Simulation summary

Compound; Symmetry; Case; Theory; Remark; Result; experiment
Zr6CN3; R3; -4.5% biaxial strain in the (0001) plane; PBE; -; volume 13.9 Å³ per atom; -
O4 Si1 Sn1; P2, no. 3; -; PBEsol; -; "lattice constant a 5.747 Å; lattice constant b 5.249 Å; lattice constant c 8.390 Å; density 4.191 g/cm³; mean distance to the nearest neighbour 1.719 Å; β of the conventional cell 98.06 °"; -
Mg1 S2 Se2 Zn3; P3m1, no. 156; -; PBEsol+D3; -; volume 21.1 Å³ per atom; -
AlBN2; P-6m2; -; rev-vdW-DF2; -; formation energy -0.55 eV per atom; -
Ge1 Si5; I4̄m2, no. 119; -2.25% biaxial strain in the (001) plane, other dimensions held; SevenNet-0 (machine-learned potential); -; lowest optical phonon at the zone centre (negative if imaginary) 116.7 cm⁻¹; -
Hg-Zn compound HgZn; R3̄m, no. 166; -; MACE-MPA-0 (machine-learned potential); -; volume 21.1 Å³ per atom; -
C1 Si1; P3m1, no. 156; -; PBE; -; volume 10.7 Å³ per atom; C1 Si1 (51-layer polytype, R3m): volume = 10.34 Å³/atom (diffraction)
indium aluminum gallium phosphide (In₂Al₂GaP₅); C2, no. 5; on the lattice of In2Al2GaAs5; HSE06@PBE; -; calculated band gap 1.79 eV; -
tungsten molybdenum rhenium telluride (WMo₂ReTe₈); Pmm2, no. 25; -; rev-vdW-DF2; -; volume 25.4 Å³ per atom; -
thallium indium chromium oxide (TlInCr₄O₉); C2/m, no. 12; -; r2SCAN; -; largest spin moment on one atom 2.830 μB; -
GeSe2; Ibam; -; PBE+D3(BJ); -; calculated smallest direct gap 0.826 eV; GeSe2 (P21/c): band gap = 2.5 eV (crystalline)
As1 Cr1 O4; I4̄, no. 82; on the lattice of AlAsO4; HSE03; -; calculated band gap 0.00 eV; -
rock-salt NaF; Fm-3m; +4.5% shear strain between [001] and [110]; PBE; -; "mean distance to the nearest neighbour 2.358 Å; shortest distance from Na to its first shell of neighbours 2.358 Å; longest distance from Na to its first shell of neighbours 2.359 Å"; -
indium lithium zinc sulfide (InLiZnS₂); I4̄m2, no. 119; -; PET-OMat-S (machine-learned potential); without LO-TO splitting; highest zone-center phonon 411 cm⁻¹; -
geikielite (MgTiO₃); R3̄, no. 148; -; PBE; -; calculated band gap 3.59 eV; band gap = 3.7 eV (geikielite)
Cd3 S2 Te1; P3̄m1, no. 164; -; LDA; -; volume 21.8 Å³ per atom; -